According to HSE06, Rb3CuI2 [Immm] (+1% biaxial strain in the (001) plane) has an a-axis lattice constant of 5.270 angstrom, a unit-cell parameter b of 7.480 angstrom, a lattice constant c of 15.60 angstrom, a volumetric mass density of 3.099 g/cm^3, an average nearest-neighbor distance of 3.691 angstrom and a shortest bond length from Rb to its first coordination sphere of 3.674 angstrom.
At the r2SCAN level, MgGa2S2Te2 [C2] shows an a-axis lattice constant of 8.190 angstrom, a unit-cell parameter b of 10.83 angstrom, a lattice constant c of 5.791 angstrom, a volumetric mass density of 4.201 g/cm^3, an average nearest-neighbor distance of 2.419 angstrom and an angle between the a and c axes of the conventional cell of 132.0 deg.
According to r2SCAN, Mo3WO12 [P1] (+1.5% biaxial strain in the (001) plane) has an a-axis lattice constant of 5.220 angstrom, a unit-cell parameter b of 5.355 angstrom, a lattice constant c of 7.695 angstrom, a volumetric mass density of 5.123 g/cm^3, an average nearest-neighbor distance of 1.759 angstrom and a lattice strain perpendicular to the (001) planes of -1.218 %.
At the r2SCAN level, WTa4 [R-3m] shows an a-axis lattice constant of 4.625 angstrom, a lattice constant c of 14.21 angstrom, a volumetric mass density of 17.18 g/cm^3, an average nearest-neighbor distance of 2.790 angstrom, a shortest bond length from Ta to its first coordination sphere of 2.770 angstrom and a longest Ta bond length in the first coordination shell of 3.255 angstrom.
At the r2SCAN level, PbSn2ZnS4 [Cm] (-1.5% biaxial strain in the (100) plane) shows an a-axis lattice constant of 15.78 angstrom, a unit-cell parameter b of 3.911 angstrom, a lattice constant c of 6.794 angstrom, a volumetric mass density of 5.232 g/cm^3, an average nearest-neighbor distance of 2.479 angstrom and a shortest bond length from Pb to its first coordination sphere of 2.715 angstrom.
According to HSE06, beta-cristobalite silicon(IV) oxide [I-42d] (+1.5% (110) biaxial strain) has an a-axis lattice constant of 5.047 angstrom, a lattice constant c of 7.437 angstrom, a volumetric mass density of 2.107 g/cm^3, an average nearest-neighbor distance of 1.611 angstrom, a shortest bond length from O to its first coordination sphere of 1.611 angstrom and a longest O bond length in the first coordination shell of 1.611 angstrom. As measured, unstrained SiO2 (hexagonal quartz-like) has a density of 2.65 g/cm³. As measured, unstrained SiO2 (β-cristobalite, I-42d) has a = 5.07, c = 7.17 Å.
At the HSE06 level, GaAlB2P4 [Pm] (-2.4% biaxial strain in the (100) plane) shows an a-axis lattice constant of 6.124 angstrom, a unit-cell parameter b of 3.436 angstrom, a lattice constant c of 6.103 angstrom, a volumetric mass density of 3.293 g/cm^3, an average nearest-neighbor distance of 2.046 angstrom and a shortest bond length from P to its first coordination sphere of 1.938 angstrom.
At the r2SCAN level, GaAgZr [Amm2] shows an a-axis lattice constant of 3.140 angstrom, a unit-cell parameter b of 4.489 angstrom, a lattice constant c of 7.772 angstrom, a volumetric mass density of 8.149 g/cm^3, an average nearest-neighbor distance of 2.737 angstrom and a Ga–neighbour distance averaged over the 3 closest atoms of 2.591 angstrom.
At the HSE06 level, ordered Ga0.5Al0.5P0.25Sb0.5As0.25 [C2] shows an a-axis lattice constant of 8.300 angstrom, a unit-cell parameter b of 11.66 angstrom, a lattice constant c of 5.868 angstrom, a volumetric mass density of 4.487 g/cm^3, an average nearest-neighbor distance of 2.467 angstrom and an angle between the a and c axes of the conventional cell of 135.0 deg.
At the PBEsol level, K4CdAs2 [R-3m] shows an a-axis lattice constant of 5.737 angstrom, a lattice constant c of 27.64 angstrom, a volumetric mass density of 2.647 g/cm^3, an average nearest-neighbor distance of 2.977 angstrom and a ⟨dNN⟩ for As of 2.479 angstrom. As measured, it has a = 5.797, c = 27.724 Å (diffraction structure determination).
At the r2SCAN+D3(BJ) level, ordered InTe0.5S0.5 [P1] shows an a-axis lattice constant of 4.166 angstrom, a unit-cell parameter b of 5.053 angstrom, a lattice constant c of 6.178 angstrom, a volumetric mass density of 5.584 g/cm^3, an average nearest-neighbor distance of 2.647 angstrom and a S–neighbour distance averaged over the 3 closest atoms of 2.588 angstrom.
At the r2SCAN level, Ni5Ti [Cmmm] (-2% uniaxial strain parallel to [001]) shows an a-axis lattice constant of 3.556 angstrom, a unit-cell parameter b of 10.65 angstrom, a lattice constant c of 3.491 angstrom, a volumetric mass density of 8.572 g/cm^3, an average nearest-neighbor distance of 2.470 angstrom and a shortest bond length from Ni to its first coordination sphere of 2.458 angstrom.
At the HSE06+D3 level, Xe (xenon) [P6_3/mmc] (at a pressure of 4.5 GPa) shows an a-axis lattice constant of 3.900 angstrom, a lattice constant c of 6.371 angstrom, a volumetric mass density of 5.196 g/cm^3, an average nearest-neighbor distance of 3.900 angstrom, a shortest bond length from Xe to its first coordination sphere of 3.900 angstrom and a longest Xe bond length in the first coordination shell of 3.901 angstrom. As measured, Xe (P63/mmc) has a = 4.34 Å (film, 26 K). As measured, Xe (fcc, Fm-3m) at ambient pressure has a density of 3.78 g/cm³.
At the HSE06 level, InSc3Sr2O8 [Cm] (+0.75% (100) biaxial strain) shows an a-axis lattice constant of 10.43 angstrom, a unit-cell parameter b of 3.223 angstrom, a lattice constant c of 10.71 angstrom, a volumetric mass density of 5.099 g/cm^3, an average nearest-neighbor distance of 2.157 angstrom and a shortest bond length from O to its first coordination sphere of 2.037 angstrom.
At the r2SCAN level, monoclinic hafnium(IV) oxide (-2% (010) biaxial strain) shows an a-axis lattice constant of 4.991 angstrom, a unit-cell parameter b of 5.236 angstrom, a lattice constant c of 5.164 angstrom, a volumetric mass density of 10.50 g/cm^3, an average nearest-neighbor distance of 2.054 angstrom and a shortest bond length from Hf to its first coordination sphere of 2.022 angstrom. Measurements on HfO2 (P21/c) find a = 5.116, b = 5.172, c = 5.295 Å (on the paper's own axes). Measurements on unstrained HfO2 (monoclinic, baddeleyite type, P21/c) find a density of 10.108 g/cm³ (298 K, X-ray density).
According to HSE06, ordered Sn0.125Si0.875 [Cm] has an a-axis lattice constant of 13.07 angstrom, a unit-cell parameter b of 3.938 angstrom, a lattice constant c of 6.836 angstrom, a volumetric mass density of 3.021 g/cm^3, an average nearest-neighbor distance of 2.373 angstrom and an angle between the a and c axes of the conventional cell of 99.92 deg.